First-principles data

Crystal & Space group & System & experimental value & Theory & Remark & Result \\
\hline
YHf$_2$NbO$_8$ (yttrium hafnium niobium oxide) & I-4 & - & - & HSE06 & - & volume 11.6 Å³ per atom \\
Pb$_3$S$_5$SeSn$_3$ & Cm & (100)-plane biaxial strain: +1.5% & - & MACE-MPA-0 (machine-learned potential) & - & volume 28.4 Å³ per atom \\
Ni$_5$SbTe$_2$ & I4/mmm & - & - & rVV10 & - & elastic constant C33 66.68 GPa; elastic constant C44 28.58 GPa; Poisson's ratio (Hill average) 0.279 \\
Ca2ScTaO6 & I4/m & - & - & HSE06 & - & theoretical band gap 5.26 eV \\
germanium diselenide & R-3m & - & - & rev-vdW-DF2 & - & density of states within about 0.2 eV of the Fermi level 0.575 states/eV per atom; mean Fermi velocity 3.764 10⁵ m/s \\
CuGdOSe & P4/nmm & +2.25% [100] uniaxial strain, lateral dimensions fixed & - & PBEsol & - & lowest optical phonon at the zone centre (negative if imaginary) 51.99 cm⁻¹ \\
V-Zr compound VZr$_2$ & P6/mmm & - & - & SevenNet-0 (machine-learned potential) & - & volume 19.8 Å³ per atom \\
LaYTl$_2$Te$_4$ (lanthanum yttrium thallium telluride) & P2/m & - & - & PBEsol & - & mean electron effective mass 0.57 electron masses \\
In2NSb & P3m1 & - & - & GAM & doubtful & density of states within about 0.4 eV of the Fermi level 0.395 states/eV per atom \\
Mg-La compound MgLa$_2$ & Cmcm & - & - & AM05 & - & density of states within about 0.2 eV of the Fermi level 1.173 states/eV per atom \\
C$_2$SbSiZr$_4$ & P-6m2 & - & - & MACE-MPA-0 (machine-learned potential) & - & elastic constant C44 96.99 GPa; Poisson's ratio (Hill average) 0.273; longitudinal speed of sound in a polycrystal 6.307 km/s; transverse speed of sound in a polycrystal 3.525 km/s; elastic Debye temperature 454.0 K \\
CaNbO$_3$ (calcium niobium oxide) & R3c & - & - & MACE-MPA-0 (machine-learned potential) & - & volume 12.8 Å³ per atom \\
La$_2$YScO$_6$ (lanthanum yttrium scandium oxide) & P-6m2 & - & - & MACE-MPA-0+D3(BJ) (machine-learned potential) & - & elastic Debye temperature 348.2 K \\
AsCdPSi & I2$_1$2$_1$2$_1$ & - & - & PBEsol & without LO-TO splitting & highest zone-center phonon frequency 459 cm⁻¹ \\
NbZr$_2$C (niobium zirconium carbide) & Cmcm & - & - & r2SCAN & - & lowest optical phonon at the zone centre (negative if imaginary) 68.72 cm⁻¹ \\
AsMgSe$_3$ & R-3 & - & - & rVV10 & doubtful & hole mass (harmonic mean over directions) 0.861 m_e \\
CrAlF$_6$ (chromium aluminum fluoride) & R-3 & - & - & HSE06 & - & lattice constant a 5.048 Å; lattice constant c 12.84 Å; density 3.393 g/cm³; mean distance to the nearest neighbour 1.818 Å \\
MnP-type nickel monosilicide & Pnma & (100)-plane biaxial strain: +1% & NiSi (Pnma): a = 5.15, b = 3.35, c = 5.6 Å (powder, X-ray diffraction, on the paper's own axes); unstrained NiSi (Pnma): density 5.99 g/cm³ & r2SCAN & - & lattice constant a 5.094 Å; lattice constant b 3.356 Å; lattice constant c 5.635 Å; density 5.983 g/cm³; mean distance to the nearest neighbour 2.269 Å; shortest distance from Si to its first shell of neighbours 2.269 Å \\
La3Tl3Se2STe3 & Cm & - & - & PBE0 & doubtful: it includes the strain energy of another functional's geometry & energy of mixing from LaTlSeTe and LaTlSTe in the R3m structure -0.178 meV/atom \\
indium bismuthide & F-43m & - & - & PET-OMAD-S (machine-learned potential) & - & bulk modulus 35 GPa \\
Mg-Cu-Al compound MgCu$_4$Al & F-43m & - & - & r²SCAN+SOC & - & volume 13.3 Å³ per atom \\
CsSe$_3$Si & P-1 & - & - & r2SCAN & doubtful & hole mass (harmonic mean over directions) 2.430 m_e \\
AsGa$_5$P$_3$Sb & R3m & - & - & PBEsol & - & volume 22.2 Å³ per atom \\
Au4AgIn & C2/m & -1.6% uniaxial strain along [001] & - & vdW-DF3-opt1 & - & density of states within about 0.2 eV of the Fermi level 0.300 states/eV per atom \\